Simulation summary

Calculations on ordered AlAs0.5P0.5 in P-4m2 (uniaxial strain ε = -1.5% along [001]) with DFT (LDA) (remark: doubtful) yield a ⟨ε∞⟩ of 8.929. With DFT-PBE, we obtain for PtPdSi2 in Cc (+1% biaxial strain in the (010) plane) a DOS within ~0.4 eV of EF of 0.259 states/eV per atom, a strain energy of 2.145 meV atom⁻¹ and a mean in-plane stress σ∥ (positive = tensile) of 2.276 GPa. Calculations on monoclinic cobalt monogermanide in C2/m with DFT-r2SCAN yield a DOS within ~0.2 eV of EF of 0.522 states/eV per atom. Calculations on AsILuRb in R3m with DFT-PBEsol yield an orientationally averaged effective hole mass (harmonic average) of 0.749 m0, a Voigt–Reuss–Hill shear modulus of 16.36 GPa, a VRH Young's modulus of 41.28 GPa, a stiffness matrix element C11 of 56.26 GPa and a stiffness matrix element C12 of 18.80 GPa. Calculations on NbO6SnSr2 in P4/mmm (at p = 2 GPa) with DFT-PBE yield a DOS within ~0.2 eV of EF of 0.325 states/eV per atom. Calculations on an ultrathin sheet of MoSTe (uniaxially strained by -2% along a shortest lattice vector) with DFT-PBE (remark: doubtful) yield an E_vac − E_VBM of 5.9 eV. With PET-OMAD-S (machine-learned potential), we obtain for ordered Si0.125Ge0.875 in Cm a mean atomic volume of 22 Å³/atom. Calculations on KLaO6Zr2 in Amm2 with DFT-PBEsol yield a calculated bandgap energy of 3.2 eV. Calculations on CdZnSSe in P3m1 with Stillinger-Weber (force field) yield a lowest optical-branch frequency at the BZ center (negative for an imaginary mode) of 89.43 1/cm. Calculations on full-Heusler GeLiPd2 with DFT-PBE yield a DOS within ~0.2 eV of EF of 0.463 states/eV per atom and a Fermi-surface average of vF of 6.945 10⁵ m/s. Calculations on GaSc in Pm-3m with DFT-PBE yield a ρ of 5.026 g cm⁻³, a mean distance to the closest neighbouring atom of 2.909 Å, a lattice parameter a of 3.359 Å and an average nearest-neighbor distance at the 8-coordinate Ga site of 2.909 Å. Calculations on SnSi2Ge3 in Imm2 (+1% uniaxial strain along [001], other dimensions held) with DFT-r2SCAN yield a strain energy of 0.789 meV atom⁻¹ and a uniaxial stress (tension positive) of 1.252 GPa. With DFT-HSE06, we obtain for LaNaO6Sn2 in Fm-3m (at p = 12 GPa) a calculated bandgap energy of 4.0 eV. Calculations on ordered In0.5Ga0.5P in P3m1 (uniaxial strain ε = +1.6% along [0001]) with DFT (LDA) yield a calculated bandgap energy of 0.7 eV. Experimentally, unstrained In0.5Ga0.5P (alloy, F-43m) has a band gap of 1.9 eV (295 K). With DFT-PBE, we obtain for tetragonal SRO in I4/mcm (uniaxial strain ε = +3% along [110]) a mean atomic volume of 13 Å³/atom. In experiments on unstrained SrRuO3 (Pnma), the volume is 12.08 Å³/atom (diffraction). Calculations on ordered NaTa0.5Nb0.5S3 in Fm-3m with PET-MAD-S 1.6+D3(BJ) (machine-learned potential) (remark: without LO-TO splitting) yield an ω_max(Γ) of 494 1/cm.